γ-Nb₄N₃ by DFT (PBEsol) → formation energy -1.21 eV/atom
tetragonal GaInP₂ in P-4m2 by MS2 → formation energy -0.29 eV/atom
monoclinic cobalt metagermanate (CoGeO₃) in C2/c, FM by r2SCAN meta-GGA → lattice constant a 9.681 Å, lattice constant b 9.023 Å, lattice constant c 5.146 Å, density 5.417 g/cm³, β of the conventional cell 101.6 ° [observed: CoGeO3 (monoclinic pyroxene, C2/c): a = 9.662, b = 8.993, c = 5.17 Å (300 K, powder XRD, on the paper's own axes)]
orthorhombic aluminum orthoniobate (AlNbO₄) in Cmmm, +1.6% equibiaxial strain in (010) by HSE06@PBE → theoretical smallest direct gap 3.420 eV
monoclinic NaSb in P2₁/c, uniaxially strained by +1.5% along [100] by PET-OMat-S (machine-learned potential) → volume 30.8 Å³/atom [observed: unstrained NaSb (P21/c): volume 29.80 Å³/atom (diffraction)]
tetragonal ZnPb₂Br₆ in I4/mmm by DFT-LDA → volume 26.2 Å³/atom
monoclinic Cd₂Si₂Sb₃I₃ in Cm, in the unit cell of Cd₂Si₂As₃I₃ by rev-vdW-DF2 → density of states within about 0.2 eV of the Fermi level 0.392 states/eV per atom
tetragonal SnMnCrO₆ in P4₂nm by r2SCAN meta-GGA → magnetic moment 0.56 μB/atom
rhombohedral Tl₄C₃ in R-3m by DFT (PBE) → formation energy 1.62 eV/atom
Al2SeS in P-6m2, +1.6% biaxial strain in the (0001) plane by PBE+D3(BJ) → strain normal to the (0001) plane -0.853 %
antiperovskite PbSr₃O in Pm-3m by revTPSS → formation energy -1.50 eV/atom
rhombohedral PbC in R-3m by SCAN (remark: doubtful: it includes the strain energy of another functional's geometry) → formation energy 0.96 eV/atom
wurtzite InN in P63mc by PET-MAD-S 1.6 (machine-learned potential) → shear modulus (Hill average) 54.64 GPa, Young's modulus (Hill average) 144.9 GPa, elastic constant C11 220.3 GPa, elastic constant C12 111.8 GPa, elastic constant C13 91.38 GPa, elastic constant C33 222.6 GPa [observed: C12 104 GPa (298 K); InN (P63mc): C11 225 GPa (film, grazing-incidence inelastic x-ray scattering), C13 108 GPa (film, grazing-incidence inelastic x-ray scattering), C33 265 GPa (film, grazing-incidence inelastic x-ray scattering)]
hexagonal Ga₂Ni₃Y in P6/mmm by DFT (PBE) → volume 15.0 Å³/atom [observed: volume 14.99 Å³/atom (diffraction)]
MgZr3 in Pm-3m by DFT (PBEsol) → density of states within about 0.2 eV of the Fermi level 1.036 states/eV per atom, shear modulus (Hill average) 45.01 GPa, Young's modulus (Hill average) 114.9 GPa, elastic constant C11 127.5 GPa, elastic constant C12 64.79 GPa, elastic constant C44 57.33 GPa
rhombohedral BiLi₆RbO₆ in R-3m by DFT (PBE) → bulk modulus 79 GPa
trigonal NbHf₂C₂N in P3m1 by PET-MAD-S 1.6 (machine-learned potential) → lowest optical phonon at the zone centre (negative if imaginary) 101.5 cm⁻¹
CdZnSSe in P3m1 by DFT (PBEsol) → lattice constant a 4.009 Å, lattice constant c 6.716 Å, density 5.130 g/cm³, mean distance to the nearest neighbour 2.437 Å
Sn₂SeS, nanosheet by DFT-LDA → ionization potential 4.48 eV
hexagonal V₂Sr₃BaO₉ in P6₃/mmc by r2SCAN meta-GGA → largest spin moment on one atom 0.000 μB
trigonal Ir₂Co in P-3m1 by DFT (PBE) → density of states within about 0.2 eV of the Fermi level 1.127 states/eV per atom, mean Fermi velocity 4.408 10⁵ m/s, spin polarisation near the Fermi level -17.58 %, largest spin moment on one atom 1.511 μB
tetragonal ZrHf₃O₈ in P4/mmm by DFT (PBE) (remark: doubtful) → electron effective mass 0.96 m_e
delta-WN in P-6m2, +3.6% uniaxial strain along [1-100] by DFT (PBEsol) (remark: doubtful) → energy relative to the unstrained cell 21.40 meV/atom
AlB2N2As in Cm by DFT (PBEsol) (remark: doubtful) → hole mass (harmonic mean over directions) 1.112 m_e